{"formula": "β-uranium disilicide", "sg": "P6/mmm", "xc": "r²SCAN", "remark": "doubtful: the cell isn't fully relaxed", "net magnetization [μB per atom]": 0.7}
{"formula": "MnAlSbS", "sg": "R3m", "xc": "HSE", "remark": "not the ground state", "net magnetization [μB per atom]": 1.2}
{"formula": "In4BP5", "sg": "R3m", "xc": "PET-OMAD-S (machine-learned potential)", "lowest Γ-point phonon frequency excluding acoustic modes (imaginary reported as negative) [1/cm]": 39.33}
{"formula": "Bi4Sb2Se3", "sg": "P-3m1", "xc": "MACE-MPA-0+D3(BJ) (machine-learned potential)", "lowest Γ-point phonon frequency excluding acoustic modes (imaginary reported as negative) [1/cm]": 25.75}
{"formula": "Ni4Co2AuIn3", "sg": "Pm", "xc": "GGA-PBEsol", "net magnetization [μB per atom]": 0.4}
{"formula": "MnPtNi2", "sg": "P4/mmm", "xc": "PET-OMat-S (machine-learned potential)", "bulk modulus K [GPa]": 166}
{"formula": "Ni2Ru", "sg": "P2/m", "xc": "PBEsol+DMFT", "computed band gap [eV]": 0.0}
{"formula": "Si6H14O5", "sg": "C2", "case": "P = 3 GPa", "xc": "HISS", "CBM effective mass [m₀]": 1.02}
{"formula": "MgFeSn2O6", "sg": "R3", "xc": "HSE", "net magnetization [μB per atom]": 0.4}
{"formula": "Ti3S4SeTe", "sg": "P3m1", "case": "P = 2 GPa", "xc": "GFN1-xTB (tight binding)", "remark": "doubtful: it relaxed to a cell whose proportions differ from the given one's by over 8%", "density of states within about 0.2 eV of the Fermi energy [states/eV per atom]": 1.778}
{"formula": "CoPd3", "sg": "R-3m", "xc": "r²SCAN", "computed band gap [eV]": 0.0}
{"formula": "carbon dioxide (CO2)", "sg": "Pbcn", "case": "(100) in-plane biaxial strain of -2.25%", "xc": "r2SCAN+D3(BJ)", "harmonic average of the effective mass of holes over crystal directions [m₀]": 2.917, "strain energy per atom [meV/atom]": 0.956, "mean in-plane normal stress in the tension-positive convention [GPa]": -0.508}
{"formula": "Pd2AgSn", "sg": "P4/mmm", "case": "in the unit cell of Pd2CuSn", "xc": "PET-OMat-S (machine-learned potential)", "elastic stiffness constant C44 [GPa]": 83.00, "ν (Hill average)": 0.363, "speed of sound (longitudinal, polycrystalline) [km s⁻¹]": 4.787, "transverse wave speed cT in a polycrystalline solid [km s⁻¹]": 2.217, "θD from the mean sound velocity [K]": 296.4}
{"formula": "AlGaWO6", "sg": "P-31c", "xc": "PET-OMat-S+D3(BJ) (machine-learned potential)", "shear modulus (VRH average) [GPa]": 105.1, "Young's modulus E in the Hill approximation [GPa]": 267.8, "elastic stiffness constant C11 [GPa]": 362.0, "elastic stiffness constant C12 [GPa]": 158.7, "elastic stiffness constant C13 [GPa]": 116.8, "elastic stiffness constant C33 [GPa]": 289.7}
{"formula": "TaSn4S7Se3", "sg": "P3m1", "xc": "r2SCAN+D3(BJ)", "volume per atom [Å³/atom]": 23}
{"formula": "corundum-type vanadium(III) oxide", "case": "uniaxial strain ε = +2% along [11-20]", "xc": "r²SCAN", "computed band gap [eV]": 0.0, "lab value": "unstrained V2O3 (monoclinic, antiferromagnetic insulator, C2/c): band gap 0.75 eV (single crystal, optical conductivity)"}
{"formula": "MnCoBi3", "sg": "Cmmm", "xc": "GGA-PBEsol", "density of states within about 0.2 eV of the Fermi energy [states/eV per atom]": 0.604, "spin polarization near the Fermi level [%]": -9.18, "maximum atom-resolved spin moment [Bohr magnetons]": 3.533}
{"formula": "ordered TiCl1.5Br1.5", "sg": "Amm2", "xc": "rSCAN", "remark": "doubtful: it includes the strain energy of another functional's geometry", "formation energy [eV atom⁻¹]": -1.7}
{"formula": "PdNiSn", "sg": "P4/nmm", "xc": "HSE", "remark": "without LO-TO splitting", "highest optical phonon frequency at Γ [1/cm]": 242}
{"formula": "cubic K2SnI6", "xc": "r²SCAN", "formation energy [eV atom⁻¹]": -1.1}
{"formula": "ordered In0.4Ga0.6P0.8Sb0.2", "sg": "Cm", "case": "uniaxial strain ε = -2.4% along [010]", "xc": "LAK", "computed band gap [eV]": 1.4}
{"formula": "Fe2Co2Al3Si", "sg": "P4mm", "xc": "GGA-PBEsol", "volume per atom [Å³/atom]": 11}
{"formula": "VSnSe2Te2", "sg": "P2/m", "xc": "rVV10", "remark": "not the ground state", "volumetric mass density [g/cc]": 5.941, "mean distance to the closest neighbouring atom [Å]": 2.667, "a [Å]": 6.240, "b [Å]": 3.549, "c-axis lattice parameter [Å]": 7.373, "lattice parameter β (conventional cell) [degrees]": 93.99}
{"formula": "Sc4CGa2", "sg": "I4/mmm", "xc": "GGA-PBEsol", "lowest Γ-point phonon frequency excluding acoustic modes (imaginary reported as negative) [1/cm]": 124.0}
{"formula": "ordered Zn0.25Cd0.5Hg0.25S", "sg": "I-42m", "xc": "MN15", "absorption edge at α = 10 μm⁻¹ [eV]": 3.650, "reflectance R at λ = 589 nm [%]": 15.68, "RI at 589 nm": 2.311, "imaginary part of the refractive index at 589 nm": 0.000, "RI at 193 nm": 2.471, "imaginary part of the refractive index at 193 nm": 0.744}
{"formula": "ScCoZn", "sg": "Imma", "xc": "MS-B86bl", "density of states within about 0.2 eV of the Fermi energy [states/eV per atom]": 0.626}
{"formula": "SrMg6Al2", "sg": "P4/mmm", "case": "(001) in-plane biaxial strain of +0.75%", "xc": "TM", "density of states within about 0.2 eV of the Fermi energy [states/eV per atom]": 0.384, "strain energy per atom [meV/atom]": 0.493, "mean in-plane normal stress in the tension-positive convention [GPa]": 0.419}
{"formula": "C4Cl3CoO4Ge", "sg": "R3", "case": "at 1 GPa", "xc": "r2SCAN+D3(BJ)", "volume per atom [Å³/atom]": 18}
{"formula": "Si2H7NS", "sg": "Cc", "case": "+0.75% biaxial strain in the (001) plane", "xc": "HSE06+BSE", "binding energy of the lowest Q = 0 exciton [eV]": 0.570, "lowest bright exciton energy [eV]": 3.503, "index of refraction n at a wavelength of 589 nm accounting for electron-hole attraction": 2.115}
{"formula": "InGaP2", "sg": "Pmm2", "xc": "r²SCAN", "remark": "doubtful: the cell is unstable against strain in DFT", "shear modulus (VRH average) [GPa]": 25.44, "Young's modulus E in the Hill approximation [GPa]": 68.67, "ν (Hill average)": 0.350, "speed of sound (longitudinal, polycrystalline) [km s⁻¹]": 4.517, "transverse wave speed cT in a polycrystalline solid [km s⁻¹]": 2.171, "θD from the mean sound velocity [K]": 272.5}
{"formula": "AgPt2CoAl4", "sg": "Cmmm", "xc": "r²SCAN", "volumetric mass density [g/cc]": 9.842, "mean distance to the closest neighbouring atom [Å]": 2.575, "a [Å]": 6.335, "b [Å]": 8.478, "c-axis lattice parameter [Å]": 4.178, "⟨d⟩ from the Ag site to its 12 NNs [Å]": 2.783}
{"formula": "In7As3Bi4", "sg": "R3m", "xc": "PET-OMAD-S (machine-learned potential)", "lowest Γ-point phonon frequency excluding acoustic modes (imaginary reported as negative) [1/cm]": 16.12}